Calculated properties

1. CdAs2 (cadmium diarsenide) [I4122], (100) surface plane: DFT-r2SCAN surface formation energy 0.54 J m⁻²
2. ZrO2 [Pbca]: DFT-r2SCAN E_f -3.68 eV per atom [experiment: ZrO2 (baddeleyite, P21/c): formation enthalpy -1100.6 kJ/mol]
3. brannerite-type ZnV2O6 [C2/m]: r2SCAN+U bulk elastic modulus 62 GPa [experiment: bulk modulus 129 GPa (monoclinic ambient phase, 300 K, high-pressure synchrotron powder XRD)]
4. Mg2GaPN4 [Pmn21]: r2SCAN+rVV10 density ρ 3.90 g cm⁻³, decomposition energy ΔEd (compound minus competing phases) 35 meV atom⁻¹, cohesion energy 4.70 eV per atom
5. InLa4RbTe4 [C2/m]: r2SCAN+rVV10 density ρ 5.72 g cm⁻³, decomposition energy ΔEd (compound minus competing phases) 34 meV atom⁻¹, cohesion energy 4.58 eV per atom, density of states at the Fermi energy 0.32 per eV per atom
6. SrPb2Bi [Cmcm]: r2SCAN+rVV10 magnetic moment per atom 0.00 μB/atom
7. LiAlTe2 (lithium aluminum ditelluride) [P-4m2]: r2SCAN+rVV10 E_f -0.81 eV per atom
8. FGaO [Pmmn], (100) surface plane, atoms: as cut: r2SCAN+rVV10 ionisation potential from a semi-local functional 6.18 eV, EA (semi-local DFT) 2.35 eV
9. Fe2As (diiron arsenide) [R-3m]: DFT-r2SCAN bulk elastic modulus 115 GPa [experiment: Fe2As (P4/nmm): bulk modulus 168.6 GPa (high-pressure synchrotron X-ray diffraction)]
10. Li2HgSiO4 [Pc], interstitial H: the study of a defect in DD-RSH-CAM (with r2SCAN's lattice and size correction) interstitial H donor level below the CBM (DD-RSH-CAM) 0.55 eV, EA − E_VBM of the defect (DD-RSH-CAM) 4.83 eV, DD-RSH-CAM depth of the defect's deepest level from the nearer band edge 0.55 eV, E_f(H_i⁺) at the VBM (DD-RSH-CAM, relative to H2 gas) -3.13 eV
11. CaF6Sr2 [I4/mmm]: r2SCAN+U, scaled to measurement Mn²⁺ luminescence energy from r2SCAN+U 2.39 eV
12. CaSe2Sn [I41/amd], start: HSE06: GW (G0W0 from HSE06) calculated band gap Eg 1.19 eV
13. GeO8W2 [P212121]: DFT-HSE06 magnetic moment per atom 0.00 μB/atom
14. CsHf3N5Zr [Pm], (001) surface plane: r2SCAN+rVV10 (remark: perhaps lowered by a distortion) surface formation energy 0.17 J m⁻²
15. Cd6Cu12Ge5PoTe24 [C2]: HSEsol density ρ 6.18 g cm⁻³, decomposition energy ΔEd (compound minus competing phases) 18 meV atom⁻¹
16. NiCr2O7 [P21]: r2SCAN+U maximum local moment m_max 1.67 μ_B, net magnetization 0.00 T, energetic preference for ferromagnetism over the lowest-lying alternative ordering -2 meV per magnetic atom
17. N30Ti29 [P3m1]: DFT-r2SCAN modulus of rigidity (G) 193 GPa, modulus of elasticity 474 GPa
18. GeNb [P213]: DFT-r2SCAN E_f -0.39 eV per atom
19. O8Rb3W2 [C2/c]: DFT-r2SCAN Wulff shape flatness 1.14, dominant facet family's share of the equilibrium crystal shape (ECS) area 33 %, E_f of a 5 nm nanoparticle -2.143 eV per atom
20. FeMnNbNiO6 [R3]: DFT-HSE06 calculated band gap Eg 2.43 eV
21. AlCu4Zr [F-43m]: DFT-r2SCAN density ρ 7.49 g cm⁻³, decomposition energy ΔEd (compound minus competing phases) 83 meV atom⁻¹, cohesion energy 4.35 eV per atom, density of states at the Fermi energy 0.51 per eV per atom
22. Au2InSc [P4/mmm], (001) surface plane, slab: large: learned potential, on a structure that it relaxed and DFT didn't H adsorption energy from a machine-learned potential (geometry optimized with that potential, not DFT) -0.17 eV, S adsorption energy from a machine-learned potential (geometry optimized with that potential, not DFT) -1.11 eV, E_ads(H) − E_ads(S) from an MLIP (MLIP-relaxed structure, no DFT relaxation) 0.94 eV
23. Ga3Ni4Y2 [Cmce], (110) surface plane, non-spin-polarized: DFT-r2SCAN surface formation energy 1.44 J m⁻²
24. Ac2AlP3 [Pnma]: DFT-r2SCAN density ρ 6.16 g cm⁻³, decomposition energy ΔEd (compound minus competing phases) 11 meV atom⁻¹, cohesion energy 4.87 eV per atom